We ran DFT (PBE) on MgCuZn4O6 in P3m1 ((0001) plane strained biaxially by -1.5%) and found that its relative change in the (0001) interplanar spacing is 1.461 %. We ran vdW-DF-cx on WMoS2Se2 in P3m1 (remark: doubtful: it includes the strain energy of another functional's geometry) and found that its formation energy from the elements is -0.82 eV per atom. When In4PAs2Sb in Amm2 ([001]–[100] shear strain: +2.25%) is calculated with SevenNet-0 (machine-learned potential), the strain-induced change in total energy is 0.805 meV per atom and the shear stress is 0.377 GPa. We ran DFT-LDA on WMoS4 in P-6m2 and found that its calculated Eg is 0.73 eV. In experiments on WMoS4 (alloy, P63/mmc), the band gap is 1.4 eV (photoluminescence at ambient conditions). When Li4Au2CdSn in R3m is calculated with revPBE, the formation energy from the elements is -0.47 eV per atom. When BiSb3SeTe5 in R3m is calculated with MACE-MPA-0+D3(BJ) (machine-learned potential), the lowest optical-branch frequency at the BZ center (negative for an imaginary mode) is 23.57 cm^-1. When ordered Hg0.5Zn0.5Te in P3m1 ((0001) plane strained biaxially by +1.5%) is calculated with DFT (PBEsol), the strain-induced change in total energy is 3.282 meV per atom and the mean in-plane stress σ∥ (positive = tensile) is 1.173 GPa. When SnSi2CGe2 in I-4m2 ((001) plane strained biaxially by -1.6%) is calculated with DFT (PBEsol), the mean in-plane stress σ∥ (positive = tensile) is -1.634 GPa. When InGe in Pm-3m is calculated with DFT (PBEsol), the ρ_calc is 7.185 g/cm^3, the nearest-neighbor distance averaged over all atoms is 3.042 Å, the lattice parameter a is 3.512 Å and the average nearest-neighbor distance at the 8-coordinate Ge site is 3.042 Å. When NbMnPb2Si2 in C2/m is calculated with DFT (PBE), the density of electronic states g(E) within roughly 0.2 eV on either side of the Fermi level is 0.590 states/eV per atom, the spin polarisation of the electronic states near the Fermi level is -24.79 % and the largest local spin magnetic moment μ_spin is 3.619 Bohr magnetons. When GaAl4As5 in Cm (-1% uniaxial strain along [001]) is calculated with DFT (r2SCAN), the lattice parameter a is 13.30 Å, the cell parameter along the b axis is 4.023 Å, the unit-cell parameter c is 9.730 Å, the ρ_calc is 4.038 g/cm^3, the nearest-neighbor distance averaged over all atoms is 2.444 Å and the minimum first-shell distance around As is 2.442 Å. We ran DFT (PBE) on LaMn4P4 in I4/m and found that its calculated band gap on the k-point mesh, which may exceed the true gap (0 if below 0.1 eV) is 0.00 eV. We ran r2SCAN+D3(BJ) on Hg in P6/mmm (remark: doubtful) and found that its density of electronic states g(E) within roughly 0.2 eV on either side of the Fermi level is 0.150 states/eV per atom. We ran DFT (PBEsol) on V2RuCoSi2 in R-3m (biaxially strained by -1.5% in the (0001) plane, cell otherwise fixed) and found that its nearest-neighbor distance averaged over all atoms is 2.361 Å, its minimum first-shell distance around Ru is 2.411 Å and its maximum distance from Ru to its first-shell neighbors is 2.538 Å. We ran MACE-MPA-0 (machine-learned potential) on In3AlN4 in P-43m and found that its atomic volume is 14.5 Å3/atom. We ran DFT (PBEsol) on NiSi in P4/mmm and found that its ρ_calc is 6.554 g/cm^3, its nearest-neighbor distance averaged over all atoms is 2.452 Å, its lattice parameter a is 2.608 Å, its unit-cell parameter c is 3.233 Å and its average nearest-neighbor distance at the 12-coordinate Ni site is 2.504 Å. When NiSi (orthorhombic, Pnma) is measured, the density is 5.97 g/cm³ (calculated from X-ray lattice constants).